{"compound": "BiGeSbTe4", "space_group": "R3m, No. 160", "system": "2D sheet, 2-layer", "method": "rev-vdW-DF2", "remark": "doubtful", "work function [eV]": 5.37}
{"compound": "RuCo6", "space_group": "C2/m", "system": "(100) surface, 7.8 Å film", "method": "DFT-PBEsol", "work function [eV]": 4.54}
{"compound": "TiNbSi4", "space_group": "Amm2", "system": "(010) surface, 5.3 Å film", "method": "DFT-PBEsol", "work function [eV]": 4.60}
{"compound": "Au4V(110) surface", "space_group": "I4/m, No. 87", "system": "film thickness 4.6 Å", "method": "DFT-PBE", "work function [eV]": 4.90}
{"compound": "NiSi2Zr(100) surface", "space_group": "Pmn21, No. 31", "system": "film thickness 7.7 Å", "method": "DFT-PBEsol", "work function [eV]": 4.07}
{"compound": "BrFe2P", "space_group": "P4mm, No. 99", "system": "2D sheet, 2-layer", "method": "DFT (LDA)", "remark": "doubtful", "work function [eV]": 4.24}
{"compound": "HfSTe", "space_group": "P3m1, No. 156", "system": "2D sheet, 2-layer", "method": "rev-vdW-DF2", "remark": "doubtful", "work function [eV]": 4.71}
{"compound": "AsMoP(010) surface", "space_group": "Cmc21, No. 36", "system": "film thickness 11.6 Å", "method": "RPBE", "work function [eV]": 4.62}
{"compound": "Al3CoCu(11-20) surface", "space_group": "P3m1, No. 156", "system": "film thickness 6.1 Å", "method": "DFT (LDA)", "work function [eV]": 4.86}
{"compound": "C", "space_group": "R-3m, No. 166", "system": "2D sheet, 2-layer", "method": "rev-vdW-DF2", "remark": "doubtful", "work function [eV]": 4.44, "experiment": "C (P63/mmc): work function 4.8 eV (film, 7 layers, Kelvin probe force microscopy in ultra-high vacuum)"}
{"compound": "NbSe2", "space_group": "P63/mmc, No. 194", "system": "2D sheet, 2-layer", "method": "PBE+D3(BJ)", "remark": "doubtful", "work function [eV]": 5.54}
{"compound": "Cu", "system": "(111) film, about 10 Å thick, with In for the outermost Cu", "method": "DFT (LDA)", "work function [eV]": 3.27}
{"compound": "Co3Pd2", "system": "film with its surfaces parallel to the (001) planes, ~8 Å thick ({210} of the parent cubic lattice)", "method": "WC", "work function [eV]": 4.49}
{"compound": "ThCr2Si2-type BaRu2As2", "space_group": "I4/mmm", "system": "(101) surface, 7.8 Å film", "method": "DFT-PBE", "work function [eV]": 4.16}
{"compound": "LuSe", "system": "film with its surfaces parallel to the (110) planes, approximately 10 Å thick, with Pb on the outermost Lu sites", "method": "DFT-PBEsol", "work function [eV]": 3.24}
{"compound": "Ge2LuNi2(100) surface", "space_group": "I4/mmm, No. 139", "system": "film thickness 4.0 Å", "method": "DFT-r2SCAN", "work function [eV]": 4.57}
{"compound": "Sc2SeTe2", "space_group": "R-3m", "system": "sheet, 3 layers", "method": "DFT (LDA)", "work function [eV]": 5.38}
{"compound": "LaSb2(110) surface", "space_group": "Cmce, No. 64", "system": "film thickness 9.0 Å", "method": "DFT-PBE", "remark": "doubtful", "work function [eV]": 3.24}
{"compound": "CuO", "space_group": "P42/mmc", "system": "(101) surface, 10.3 Å film", "method": "DFT-PBE", "work function [eV]": 5.45, "experiment": "CuO (C2/c): work function 5.34 eV (photoemission)"}
{"compound": "B2CLuNi2(100) surface", "space_group": "I4/mmm, No. 139", "system": "film thickness 6.8 Å", "method": "DFT-r2SCAN", "work function [eV]": 4.30}
{"compound": "W3Mo2", "space_group": "I4/mmm", "system": "(110) surface, 8.9 Å film", "method": "DFT-PBEsol", "work function [eV]": 4.84}
{"compound": "B1 CTa(110) surface", "system": "film thickness 9.4 Å", "method": "optB88-vdW", "work function [eV]": 4.32, "experiment": "CTa (Fm-3m): work function 3.93 eV (298 K)"}
{"compound": "SnGeSSe3", "system": "Al substituting for Ge in a sheet, 16.7% Al", "method": "DFT (LDA)", "remark": "doubtful", "work function [eV]": 6.13}
{"compound": "In(110) surface", "space_group": "I4/mmm, No. 139", "system": "film thickness 9.7 Å", "method": "DFT (LDA)", "work function [eV]": 4.04, "experiment": "In (I4/mmm): work function 4.09 eV (polycrystal, photoelectric effect)"}
{"compound": "CTiW(11-20) surface", "space_group": "P3m1, No. 156", "system": "film thickness 6.0 Å", "method": "DFT-PBE", "work function [eV]": 3.67}
{"compound": "GeSbTe4Y", "system": "P replacing Te (next to 3 Ge and 3 Sb) in a sheet, 1 in every 16 substituted", "method": "DFT-PBE", "remark": "doubtful", "work function [eV]": 5.95}
{"compound": "PtTe2", "system": "P substituting for Te in a sheet, 12.5% P", "method": "DFT-r2SCAN", "remark": "doubtful", "work function [eV]": 4.74}
{"compound": "AlP(0001) surface", "space_group": "R-3m, No. 166", "system": "film thickness 13.2 Å", "method": "revTPSS", "work function [eV]": 4.57}
{"compound": "Ta2Sn2Se7S", "system": "sheet", "method": "DFT-PBEsol", "remark": "doubtful", "work function [eV]": 5.23}
{"compound": "MnSb", "system": "film with its surfaces parallel to the (11-20) planes, approximately 8 Å thick, with Ni on the outermost Mn sites", "method": "DFT-r2SCAN", "remark": "doubtful", "work function [eV]": 4.91}
{"compound": "FeNbSe4", "space_group": "Cm, No. 8", "system": "2D sheet, 2-layer", "method": "PBE+D3(BJ)", "remark": "doubtful", "work function [eV]": 4.75}
{"compound": "MoNW(110) surface", "space_group": "I41md, No. 109", "system": "film thickness 4.5 Å", "method": "DFT-PBEsol", "work function [eV]": 4.27}